Simulation summary

When SrZrSe3 (Pnma) (+1% uniaxial strain along [001]) is calculated with r²SCAN, the calculated smallest direct gap is 0.473 eV.
We ran DSH on C14H14B2N2O12Pt (#2) and found that its calculated band gap is 5.4 eV.
When unstrained SiO2 (C2221) is measured, the volume is 15.08 Å³/atom (diffraction). We ran MS-B86bl on orthorhombic tridymite (SiO2) (#20) (uniaxially strained by +1% along [100]) and found that its average volume per atom is 16 A^3/atom.
We ran HSE06+BSE on TiS2O6 (P-3m1) and found that its median ħω of optical transitions is 5.212 eV.
When the sodium calcium antimonide NaCaSb (#216) is calculated with N12, the onset energy of strong light absorption (abs. coeff. 10/μm) is 1.976 eV, the R at 589 nm is 34.81 %, the refractive index n (λ = 589 nm) is 3.741, the Im(ñ) at 589 nm is 0.691, the refractive index n (λ = 193 nm) is 0.987 and the Im(ñ) at 193 nm is 1.417.
When the vanadium chloride VCl3 (#12) is calculated with HSE06+D3(BJ), the magnetic moment per atom is 0.5 Bohr magnetons per atom.
We ran PET-OMAD-S (machine-learned potential) on WPd3Cu2 (P4/mmm) (-2% biaxial strain in the (001) plane) and found that its average volume per atom is 13 A^3/atom.
When HgMg2Zn2STe4 (#1) is calculated with HSE06, the calculated band gap is 1.9 eV.
We ran PET-OMat-S (machine-learned potential) on Ta5Mn4Co (P4/mmm) and found that its formation enthalpy is -0.3 eV per atom.
When In6PBi2Sb3 (#8) is calculated with MS1, the density of states N(E) averaged over approximately EF ± 0.4 eV is 0.088 states/eV per atom.
When Bi2O2Se (#139) (uniaxially strained by -1.5% along [100]) is calculated with PBEsol, the calculated smallest direct gap is 1.386 eV.
We ran r2SCAN+rVV10 on La2Pd2ZnCd intermetallic (#164) and found that its density of states N(E) averaged over approximately EF ± 0.4 eV is 0.693 states/eV per atom.